Calculated properties

Formula, Space group, Case, Theory, Remark, Result, expt.
CsKYInCl6, R3, -, PET-MAD-S 1.6 (machine-learned potential), -, lowest q = 0 optical phonon frequency ν_opt (minus sign if imaginary) 33.49 1/cm, -
Sr2Ag, Pnnm, at 2 GPa, PET-OMat-S (machine-learned potential), without LO-TO splitting, highest phonon wavenumber at q = 0 (without LO–TO splitting) 146 1/cm, -
Ni3Sn intermetallic, I4/mmm, -, PET-MAD-S 1.6 (machine-learned potential), -, average volume per atom 12.5 Å³/atom, Ni3Sn (Fm-3m): volume = 13.37 Å³/atom (diffraction)
platinum nickel selenide (PtNi3Se6), R3, -, r2SCAN, -, ρ 7.744 g/cc; average nearest-neighbour interatomic distance 2.422 Å; a-axis length 6.200 Å; unit-cell parameter c 16.33 Å; average of the 4 shortest interatomic distances from the Se site 2.456 Å, -
lanthanum platinum oxide (LaPtO4), P-1, -, PBEsol, -, density of states within about 0.2 eV of the Fermi energy 0.559 states/eV per atom; G_VRH 32.77 GPa; E_VRH 88.08 GPa; Voigt-Reuss-Hill Poisson ratio ν_VRH 0.344; polycrystalline longitudinal elastic wave velocity vl 4.197 km/s; vt (polycrystal) 2.048 km/s, -
W4SeTe7, Cm, -1.6% uniaxial strain along [001], rVV10, -, calculated lowest direct bandgap 0.891 eV, -
Si4GeSn3, Pmm2, -, PBEsol, -, E_form 0.12 eV/atom, -
YHfInGa, F-43m, -, PBEsol, -, E_form -0.30 eV/atom, -
SnSiSe4, I-4, -, LDA, doubtful: it includes the strain energy of another functional's geometry, E_form -0.31 eV/atom, -
La2Pt2Mg intermetallic, C2/m, -, r2SCAN, -, density of states within about 0.4 eV of the Fermi energy 0.703 states/eV per atom, -
calcium lanthanum niobium oxide (Ca2LaNbO6), C2/m, -, r2SCAN, -, lowest q = 0 optical phonon frequency ν_opt (minus sign if imaginary) -56.17 1/cm; average high-frequency dielectric constant 4.324; mean long-wavelength refractive index 2.079, -
titanium zirconium carbide (TiZrC), P3m1, -, HSE06, without LO-TO splitting, highest phonon wavenumber at q = 0 (without LO–TO splitting) 595 1/cm, -
TlHCl, I4/mmm, -, r2SCAN, -, calculated lowest direct bandgap 3.928 eV, -
HgPbZn3S3Te2, Cm, -, vdW-DF-cx, doubtful: it includes the strain energy of another functional's geometry, E_form -0.42 eV/atom, -
yttrium silver gold telluride (Y2AgAuTe), P-6m2, -, r2SCAN, without LO-TO splitting, highest phonon wavenumber at q = 0 (without LO–TO splitting) 196 1/cm, -
copper scandium sulfide (CuScS2), I-42d, sheared by +3.38% between the [001] and [110] axes, SevenNet-0 (machine-learned potential), -, strain energy 1.704 meV/atom; shear stress 0.750 GPa, -
GaAl2BAs4, P3m1, -, HSE06, -, average volume per atom 20.6 Å³/atom, -
NiAuAgIn intermetallic, I-4m2, -, MACE-MPA-0 (machine-learned potential), -, average volume per atom 16.8 Å³/atom, -
Ga4Te3Se3, P1, -, PBEsol, without LO-TO splitting, highest phonon wavenumber at q = 0 (without LO–TO splitting) 267 1/cm, -
Hf4RhIn intermetallic, P4/mmm, -, MACE-MPA-0 (machine-learned potential), -, lowest q = 0 optical phonon frequency ν_opt (minus sign if imaginary) 51.09 1/cm, -
Pb2GeTe2F2, P-4m2, -, PBEsol+SOC, -, E_form -0.93 eV/atom, -
Ta3Nb5Mo4 intermetallic, I4/mmm, -, BEEF-vdW, -, E_form -0.10 eV/atom, -
Au4SnSiBi4, Pm, "(001) in-plane biaxial strain of +1.5%, no out-of-plane cell relaxation", PBEsol, -, density of states within about 0.2 eV of the Fermi energy 0.475 states/eV per atom; strain energy 4.582 meV/atom; mean in-plane stress (negative in compression) 1.858 GPa, -
gallium aluminum nitride (Ga3AlN4), P-43m, "(001) in-plane biaxial strain of +2.4%, no out-of-plane cell relaxation", HSE06, -, calculated E_gap 3.19 eV, "Ga3AlN4 (alloy, P63mc): band gap = 3.95 eV (film, 106 nm, 300 K, spectroscopic ellipsometry)"